{"compound": "D022 tantalum trialuminide", "system": "(101) slab", "lab value": "TaAl3 (phase not stated): work function 3 eV (1500 K, approximate)", "method": "r2SCAN+rVV10", "electron work function [eV]": 4.43}
{"compound": "Ga2HfZrSe2", "space_group": "P4mm, no. 99", "method": "r2SCAN+rVV10", "net spin moment [Bohr magnetons per atom]": 0.00}
{"compound": "Ac2BrF5", "space_group": "P-3, no. 147", "method": "r²SCAN", "net spin moment [Bohr magnetons per atom]": 0.00}
{"compound": "Ir4In3GaB2", "space_group": "Cm, no. 8", "method": "r²SCAN", "net spin moment [Bohr magnetons per atom]": 0.00}
{"compound": "CsCuThTe3", "space_group": "Cmcm", "method": "r²SCAN", "ΔEf [eV atom⁻¹]": -1.21}
{"compound": "NaSrMgAg", "space_group": "P4/nmm, no. 129", "method": "GGA-PBEsol", "net spin moment [Bohr magnetons per atom]": 0.00}
{"compound": "PbTaF9", "space_group": "C2/c, no. 15", "method": "optB86b-vdW", "ρ [g/cm3]": 5.78}
{"compound": "K2ZnGeS4", "space_group": "I-4, no. 82", "method": "HSE", "calculated direct band gap [eV]": 3.63}
{"compound": "CaLa2PtGe2", "space_group": "P2_1/m, no. 11", "method": "r²SCAN", "ΔEf [eV atom⁻¹]": -0.99}
{"compound": "ScSe3", "space_group": "P2_1/m, no. 11", "method": "vdW-DF-cx", "net spin moment [Bohr magnetons per atom]": 0.00}
{"compound": "InSb (strain: +0.5%)", "method": "HSE with spin-orbit coupling, exact exchange interpolated by composition", "valley offset ΔE from Γ to the lower of X and L [eV]": 0.726}
{"compound": "Sr2Ir5B4", "space_group": "Fmmm, no. 69", "system": "(010) slab", "method": "RPBE", "activation barrier Ea for dissociating gaseous N2 on the surface, calculated with the RPBE functional [eV]": 1.14, "activation barrier Ea for N2(ads) dissociation calculated with the RPBE functional [eV]": 2.39, "transition-state energy ETS for dissociative adsorption of N2 with the RPBE functional [eV]": 1.14, "non-dissociative N2 adsorption energy with the RPBE functional [eV]": -1.25, "RPBE dissociative adsorption energy of N2 (adjacent fragments) [eV]": 0.53}
{"compound": "Si: the Si(001) surface with 1 Cl, 1 P and 4 H added, structure e65563", "method": "Our DFT code (PBEsol)", "E − E_start [eV]": -4.48}
{"compound": "Zn3WCl12", "space_group": "P-31m", "method": "DD-RSH-CAM", "bandgap calculated with the DD-RSH-CAM functional [eV]": 3.83}
{"compound": "NbSe2Cl2", "space_group": "C2/m, no. 12", "lab value": "NbSe2Cl2 (P-1): volume 23.68 Å³/atom (diffraction)", "method": "r²SCAN", "atomic volume [Å3/atom]": 25.0}
{"compound": "Cs2YbCl4", "space_group": "I4/mmm, no. 139", "method": "r2SCAN+rVV10", "net spin moment [Bohr magnetons per atom]": 0.00}
{"compound": "LiAgO", "space_group": "I4/mmm, no. 139", "system": "neutral Ag-site vacancy (V_Ag), Ag-rich", "method": "r²SCAN", "E_f [eV]": 1.36}
{"compound": "δ-YH2", "space_group": "Fm-3m", "method": "r2SCAN+rVV10", "calculated band gap Eg [eV]": 0.00}
{"compound": "Si:P (60 nm, 4×10²⁰ cm⁻³) on Si:B (5×10¹⁸ cm⁻³) annealed for 0.001 s at 1250 °C with 3× interstitials", "method": "VASP (LDA)", "sheet resistance Rs [Ω/sq]": 82.1, "active dopant conc. (surface) [10¹⁹ cm⁻³]": 35.4}
{"compound": "KCuMn2O6", "space_group": "P-31m, no. 162", "system": "neutral O-site vacancy (V_O), O-rich", "method": "r2SCAN+U", "E_f [eV]": 2.67}
{"compound": "TiCuGe2", "space_group": "P4/nmm", "method": "GGA-PBEsol", "atomic volume [Å3/atom]": 14.6}
{"compound": "Ba2Mg(BO3)2", "space_group": "R-3m, no. 166", "method": "r²SCAN", "net spin moment [Bohr magnetons per atom]": 0.00}
{"compound": "Bi2GeO5", "space_group": "Cmc21", "method": "r²SCAN", "net spin moment [Bohr magnetons per atom]": 0.00}
{"compound": "NpO3F", "space_group": "Cm", "method": "r2SCAN+rVV10", "atomic volume [Å3/atom]": 14.4}
{"compound": "SnS, doped with 10^17.9 cm⁻³ Na, grown at 295 °C with anion share 1 and 10^−2.5 bar of hydrogen, annealed at 275 °C", "method": "Our DFT code (r2SCAN)", "remark": "hydrogen from H2 or its compound with the anion, whichever gives it the lower chemical potential", "decimal logarithm of the hole number density per cubic centimetre": 19.42, "acceptor depth [eV]": 0.00141, "base-10 logarithm of the equilibrium solubility in cm⁻³": 20.08, "supersaturation Δμ [eV]": -0.359}
{"compound": "CaPb(OH)4", "space_group": "P2/m, no. 10", "system": "(011) slab", "method": "r2SCAN+rVV10", "E_surf [J/m2]": 0.24}
{"compound": "LaBi3O6", "space_group": "P2/c, no. 13", "method": "r²SCAN", "net spin moment [Bohr magnetons per atom]": 0.00}
{"compound": "Na2Al2Si3O10", "space_group": "P-1, no. 2", "method": "r²SCAN", "ρ [g/cm3]": 3.32, "atomization energy per atom [eV atom⁻¹]": 5.96}
{"compound": "Cs3MgBrCl4", "space_group": "I4/mcm, no. 140", "method": "DD-RSH-CAM with spin-orbit coupling", "calculated DD-RSH-CAM minimum direct gap minus fundamental gap [eV]": 0.00}
{"compound": "xenotime-type scandium arsenate", "method": "r²SCAN", "net spin moment [Bohr magnetons per atom]": 0.00}
{"compound": "TiNb3Ni12", "space_group": "Pmm2, no. 25", "method": "r²SCAN", "ρ [g/cm3]": 8.99, "energy above the convex hull of competing phases [meV per atom]": 15, "atomization energy per atom [eV atom⁻¹]": 5.30, "N(EF) [per eV per atom]": 0.68}
{"compound": "Ga3InSb4", "method": "golden rule on k·p from HSE with spin-orbit coupling, exact exchange interpolated by composition", "radiative recombination coefficient B [10⁻¹⁰ cm³/s]": 0.602}